{"compound": "lanthanum lutetium yttrium oxide (LaLuY2O6)", "space_group": "No. 156", "system": "-2.25% (0001) biaxial strain", "method": "MACE-MPA-0 (machine-learned potential)", "cell volume per atom [Å^3/atom]": 13.9}
{"compound": "ordered Hf0.25Ti0.75S2", "space_group": "No. 8", "method": "PBE+U", "theoretical minimum direct band gap [eV]": 0.855}
{"compound": "hcp Ag", "space_group": "No. 194", "lab value": "Ag (Fm-3m): shear modulus 30.3 GPa (293 K, isotropic aggregate), Young's modulus 75 GPa (293 K)", "method": "GFN1-xTB (tight binding)", "arithmetic mean of the Voigt and Reuss shear moduli [GPa]": 25.72, "Young's modulus (Voigt–Reuss–Hill average) [GPa]": 71.74, "elastic modulus C11 [GPa]": 149.7, "elastic modulus C12 [GPa]": 102.6, "elastic modulus C13 [GPa]": 88.42, "elastic modulus C33 [GPa]": 160.4}
{"compound": "Al3PAs2", "space_group": "No. 156", "system": "+1.2% (0001) biaxial strain", "method": "hybrid DFT (HSE06)", "theoretical electronic band gap [eV]": 2.17}
{"compound": "lanthanum molybdenum oxide (La2MoO6)", "space_group": "No. 148", "lab value": "La2MoO6 (I-42m): band gap 3.65 eV (powder, absorption edge from reflection spectrum)", "method": "GW (G0W0@PBEsol)", "theoretical minimum direct band gap [eV]": 3.997}
{"compound": "In5GaAl2N8", "space_group": "Cm", "method": "LAK", "hole conductivity effective mass (directional harmonic mean) [mₑ]": 0.460}
{"compound": "titanium nickel gallium phosphide (Ti2Ni2GaP)", "space_group": "No. 160", "method": "DFT (PBE)", "crystallographic density Dx [g/cc]": 5.953, "mean distance to the closest neighbouring atom [Å]": 2.386, "lattice parameter a [Å]": 3.953, "lattice parameter c [Å]": 19.41, "average nearest-neighbor distance at the 10-coordinate Ga site [Å]": 2.655}
{"compound": "MoSeTe", "space_group": "R3m", "system": "+1.2% biaxial strain in the (0001) plane", "method": "GW (G0W0@PBEsol)", "theoretical minimum direct band gap [eV]": 1.585}